Compound, Symmetry, Case, experimental value, Functional, Remark, Result
silver aluminum sulfide, P3m1, "under uniaxial strain of +2% in the [1-100] direction, other dimensions fixed", -, AM05, doubtful, average electron effective mass 0.38 m_e
Al4RhCo3, Im-3m, -, -, RPBE, doubtful: it includes the strain energy of another functional's geometry, E_f -0.6 eV per atom
indium phosphide, -, under +1.2% shear between [110] and [001], unstrained InP (F-43m): band gap 1.42 eV, HSE06@PBE, -, theoretical E_gap 1.0 eV
Na4VF7, P1, -, -, PBE+U, -, E_f -3.0 eV per atom
KTaO3, Pm-3m, "+3% uniaxial strain along [110], other dimensions held", "unstrained KTaO3 (Pm-3m): smallest direct gap 4.15 eV (295 K, spectroscopic ellipsometry)", WC, -, theoretical lowest direct bandgap 2.584 eV
sodium niobate, Amm2, uniaxial strain ε = -3% along [010], "unstrained NaNbO3 (orthorhombic, Pbcm): density 4.55 g/cm³", PBEsol, -, lattice constant a 3.929 Å; b 5.427 Å; length of lattice vector c 5.727 Å; density 4.458 g/cc; mean nearest-neighbour (NN) spacing 2.014 Å; shortest Nb–neighbor distance in the first coordination shell 1.868 Å
GaCu2ScO4, P-3m1, at a pressure of 12 GPa, -, r2SCAN, doubtful, hole effective mass mh* harmonically averaged over directions 0.932 m_e
Ta7CrN8, P-3m1, -, -, SevenNet-l3i5 (machine-learned potential), -, E_f -0.9 eV per atom
Cu2AuI3, P3m1, uniaxial strain ε = +2.4% along [11-20], -, PBEsol, -, average electron effective mass 0.10 m_e
Cu3Co5, P-6m2, under biaxial strain of +2.4% in the (0001) plane, -, PBE, -, theoretical E_gap 0.0 eV
WTaSe4, -, isolated sheet, -, LDA, -, DOS within ~0.2 eV of EF 0.570 states/eV per atom
In3Al2PSb4, R3m, -, -, BLYP, -, DOS within ~0.2 eV of EF 0.040 states/eV per atom
ordered W0.5Mo0.5Se2, -, "isolated sheet, biaxial in-plane strain ε = +1%", -, r2SCAN, -, average electron effective mass 0.39 m_e
ordered Hf0.25Zr0.75O2, P-4m2, under biaxial strain of -1.5% in the (001) plane, -, PBE, -, lattice strain Δd/d0 of the (001) planes 0.698 %
TiZrPbSrO6, Pm, -, -, PBE, -, E_f -2.8 eV per atom
hexagonal NiMg2, -, under biaxial strain of -2.4% in the (10-10) plane, -, PET-OMAD-S (machine-learned potential), -, energy relative to the unstrained structure 8.318 meV per atom; mean in-plane stress (negative in compression) -3.460 GPa